Calculated properties

BiTaO4 in P2/c; r2SCAN (remark: without LO-TO splitting); highest Γ-point phonon frequency: 760 1/cm
YIr3B2 in P6/mmm; r2SCAN; theoretical density: 14.23 g cm⁻³; decomposition energy (negative if stable): 13 meV atom⁻¹; E_coh: 7.07 eV atom⁻¹; N(E_F): 0.28 per eV per atom
Sc2Sn7 in I-4m2; PBEsol; atomic volume: 24.4 Å^3/atom
1T-PdSe2; PBEsol; atomic volume: 19.2 Å^3/atom; vs measured: PdSe2 (Pbca): volume = 21.20 Å³/atom (diffraction)
Ga2S3 in C2221, ISPIN = 1; r2SCAN+rVV10; theoretical density: 3.71 g cm⁻³; E_coh: 3.86 eV atom⁻¹; vs measured: Ga2S3 (Cc): cohesive energy = 3.92 eV per atom (heats of formation); Ga2S3 (monoclinic, wurtzite superstructure, Cc): density = 3.77 g/cm³
Tc2H in P-31m; time-dependent LDA; energy loss at the strongest EEL peak by time-dependent density functional theory: 28.8 eV
CaInSe in P4/nmm; r2SCAN+rVV10; formation enthalpy: -1.30 eV atom⁻¹
CsCaP in P4/nmm; r2SCAN+rVV10; theoretical density: 3.31 g cm⁻³; decomposition energy (negative if stable): -103 meV atom⁻¹; E_coh: 3.19 eV atom⁻¹
Hg2S2O7 in C2/c; r2SCAN+rVV10; atomic volume: 14.9 Å^3/atom
Lu4SeS4 in I4/m; r2SCAN, for the best-conducting or the mean polarisation; lowest plasmon energy ħω_p (highest-conductivity or averaged polarization): 2.09 eV
NaPtB in P-6m2; r2SCAN; theoretical density: 7.54 g cm⁻³; decomposition energy (negative if stable): 98 meV atom⁻¹; E_coh: 4.58 eV atom⁻¹; N(E_F): 0.28 per eV per atom
Y3Tl5 in Cmcm; r2SCAN+rVV10; highest Drude plasma frequency along any direction: 3.31 eV; largest minus smallest principal plasma frequency: 0.29 eV
LiSn in I213; linear response in PBEsol; electron-phonon coupling strength: 0.73
MgAg3 in P63/mmc; r2SCAN; room-temperature resistivity: 3.3 micro-ohm cm
WO3 in Cc; HSE06; calculated band gap E_g: 4.38 eV; vs measured: WO3 (P21/c): band gap = 2.8 eV (n-type)
Lu2ZrS4 in Cmmm; r2SCAN; minimum plasma frequency over polarization directions: 3.62 eV; solar-weighted absorptance of a planar surface: 58 %; Q_LSP (−ε′/ε″) at 633 nm: 0.00; R at 633 nm: 23 %; visible light transmittance of a film 10 nm thick: 70 %; reflectance difference between polarizations at 633 nm: 18 points
AlGeSbO6 in P312; HSE06; atomic volume: 9.6 Å^3/atom
KBa2Cu3P3 in P-6m2, wavelength: 633, thickness: 10; PBEsol, from the optical spectrum; intraband plasma frequency: 2.92 eV
InSbO4 in I41md; a fit to the RPA's screening (on r2SCAN's bands); inverse screening length: 1.43 Å⁻¹
RbAlF4 in P4/mbm; r2SCAN; atomic volume: 13.7 Å^3/atom; vs measured: volume = 13.84 Å³/atom (diffraction)
HgTi(BO3)2 in R-3; r2SCAN+D4 (remark: without LO-TO splitting); highest Γ-point phonon frequency: 1216 1/cm
WMo2Se2S4 in P3m1; r2SCAN+D4; theoretical density: 6.43 g cm⁻³; decomposition energy (negative if stable): 33 meV atom⁻¹
CuS in R-3m; PBEsol; theoretical density: 4.77 g cm⁻³; N(E_F): 0.56 per eV per atom; vs measured: CuS (covellite, P63/mmc): density = 4.6 g/cm³
tetragonal KCdF3, gap: HSE06, wavelength: 589, thickness: 500; r2SCAN with independent particles and HSE06's gap, where absorption reaches 1 per μm (remark: by direct transitions alone, 1.50 eV above the indirect gap); absorption onset (α = 1 μm⁻¹): 6.82 eV
TiB in Cmcm; phonons alone in r2SCAN, at 300 K; r2SCAN electron mean free path at 300 K: 7.4 nm
NiAs-type MnSe in P63/mmc; r2SCAN, averaged at 300 K; average effective mass of holes: 0.39 mₑ
NbZn2Ga in P42/mmc; r2SCAN; theoretical density: 8.14 g cm⁻³; E_coh: 3.37 eV atom⁻¹; N(E_F): 0.211 per eV per atom
NaCaBi in Pnma; r2SCAN; clamped-ion permittivity ε_∞ computed with the r2SCAN functional: 9.83
KCu8Se8 in P-3m1; r2SCAN+rVV10; atomic volume: 20.1 Å^3/atom
TaOsSb in Pnma; r2SCAN; magnetic moment: 0.00 μB/atom
CsSb(CO3)F2 in P1; PBE0; formation enthalpy: -1.93 eV atom⁻¹
ZnInPS in Pmn21; HSE06; calculated direct band gap: 1.80 eV; theoretical density: 4.39 g cm⁻³; decomposition energy (negative if stable): 55 meV atom⁻¹